Calculated properties

CuS2SeSi [C2/m], +3.6% (001) biaxial strain by rev-vdW-DF2 -> computed band gap 0.0 eV
C4H8N2O4 [C2/m], under 6 GPa pressure by HSE06+D3 -> computed band gap 4.4 eV
anosovite-type N5Ta3, sheared by +6.75% between the [001] and [010] axes by HSE06 -> computed band gap 2.2 eV
intermetallic Ca2Al3Ga5 [P2] by LDA -> computed band gap 0.0 eV
Sc4ZrAg [P4/mmm] by r2SCAN -> computed band gap 0.0 eV
TlGaF6 (thallium gallium fluoride) [R-3] by r2SCAN -> computed band gap 3.5 eV
intermetallic Ti2CrRu [Fm-3m] by r2SCAN+SOC -> computed band gap 0.0 eV
Hg3MgSe2Te2 [P3m1] by vdW-DF2 -> computed band gap 0.0 eV
Pd3InSn2 [P-6m2] by HSE06 -> computed band gap 0.0 eV
SSe5Ti2V [P3m1], sheared by +1.5% between the [11-20] and [1-100] axes by HSE06+D3(BJ) -> computed band gap 0.0 eV
At3P [R-3], +0.75% (0001) biaxial strain by HSE06+D3(BJ) -> computed band gap 2.2 eV
ZnCdTe2 (zinc cadmium telluride) [P-4m2] by Hartree-Fock -> computed band gap 7.7 eV
chalcopyrite CuGaS2, -3.6% (110) biaxial strain by PBEsol+D3(BJ) -> computed band gap 1.0 eV; vs observed: unstrained CuGaS2 (chalcopyrite, I-42d): band gap = 2.38 eV (298 K)
Na2InGaSe4 (sodium indium gallium selenide) [Amm2] by LAK -> computed band gap 1.4 eV
HgSnSeTe [P3m1] by LDA -> computed band gap 0.0 eV
Al2Hf2O7 (aluminum hafnium oxide) [C2/m] by v2-sregTM -> computed band gap 3.8 eV
elpasolite Cs2F6GaK by HSE06 -> computed band gap 8.5 eV
intermetallic Sc3CoIn [P63/mmc], uniaxially strained by -2.4% along [1-100] by HSE06 -> computed band gap 0.0 eV
CsFe2As2 (cesium iron arsenide) [I4/mmm] by r2SCAN+SOC -> computed band gap 0.0 eV; vs observed: band gap = 0 eV (a metal, no gap)
intermetallic Ti4CoNiAl5 [Pm], -1% (010) biaxial strain by HSE06 -> computed band gap 0.0 eV
Li3TaO4 [Pmn21], at 7.5 GPa by DD-r2SCANH -> computed band gap 6.9 eV; vs observed: Li3TaO4 (alloy, Fm-3m) at ambient pressure: band gap = 4.65 eV
Mg2Se2Te5Zn5 [R3m] by PBEsol -> computed band gap 0.6 eV
intermetallic PtPd2Ga [P4/mmm] by HSE06 -> computed band gap 0.0 eV
LiFeHfSnO6 [R3] by HSE06 (remark: not the ground state) -> computed band gap 3.6 eV